HfMoC2 [P4/mmm]; r2SCAN; volume: 11.3 Å³/atom
IrAsS [Pca21]; r²SCAN+rVV10; net magnetic moment: 0.00 μB/atom
TlPb2BiAsF5 [P3m1]; rev-vdW-DF2; net magnetic moment: 0.00 μB/atom
Cs2RbAg2GaS4 [P21/c]; r²SCAN+rVV10; density: 4.01 g/cm³; cohesive energy: 3.38 eV/atom
Pd3RuO8 [R-3m]; r2SCAN (remark: the magnetic order is undecided); net magnetic moment: 0.17 μB/atom
KAlTaN3 [Cc]; r²SCAN+rVV10; change of the mean refractive index with pressure: 0.55 10⁻³ per GPa; largest stress-optic coefficient: 9.97 per TPa; largest acousto-optic figure of merit for longitudinal sound: 1.86 10⁻¹⁵ s³/kg; largest Brillouin figure n⁷p²/ρv: 73.0 10⁻⁹ m² s/kg
CuPd3O4 [Pmna]; r²SCAN+U; density: 7.70 g/cm³; energy above competing phases: 2 meV/atom
2H-TaS2; r²SCAN, from the optical spectrum; plasma energy of the free electrons: 3.00 eV; vs experiment: plasma energy = 2.98 eV (single crystal, in the basal plane, in-plane reflectivity)
RbBaYWO6(001) [P42/mmc]; r2SCAN; surface energy: 1.11 J/m2
B8AsP(11-20) [R3m]; r²SCAN+rVV10; surface energy: 2.52 J/m2
Li18BeCl20 [P-42m]; r2SCAN; bulk modulus: 25 GPa
Ni3InGa2 [P6/mmm]; r2SCAN; resistivity at 300 K of a square wire 8 nm wide in r2SCAN: 7.7 μΩ cm
Al25Si4 [I-43m]; r2SCAN; spin polarisation of the current, negative for the minority spin: 0.00 %; lowest plasma frequency of any direction: 5.95 eV; highest plasma frequency of any direction: 5.95 eV; resistivity times mean free path: 11.4 10⁻¹⁶ Ω m²; resistivity times mean free path, along the best axis: 11.4 10⁻¹⁶ Ω m²; resistivity times mean free path, along the worst axis: 11.4 10⁻¹⁶ Ω m²
Sc2PtZn [Fm-3m]; r2SCAN; volume: 17.9 Å³/atom
Cs4AgNi2AuO8 [Cm], temperature: 300; HSE06; share of the heat-carrying phonons' scattering that is by four-phonon collisions at 300 K by the Boltzmann equation in HSE06: 19.1 %; free path beyond which half of the heat is carried at 300 K by the Boltzmann equation in HSE06: 7.3 nm
K6Mg3H4F8 [I-4m2], carriers: holes; HSE06 (remark: or more); hole mass in HSE06, in the heaviest direction: 50 mₑ